DFT results

PBE0+D3(BJ)-ATM gives ZrPtSi [Pnma] (-3% biaxial strain in the (001) plane) a calculated E_g of 0.00 eV. DFT (PBEsol) predicts that Mn2RuPtP2 [Pmn2_1] has an atomic volume of 13.1 Å3/atom. In experiments on unstrained MgO (Fm-3m), the volume is 9.34 Å³/atom (diffraction). DFT (PBE) gives MgO [Fm-3m] (-1.5% uniaxial strain along [111]) an atomic volume of 9.5 Å3/atom. SevenNet-0 (machine-learned potential) predicts that ScLuAl2S6 [P2_1/c] has an atomic volume of 20.2 Å3/atom.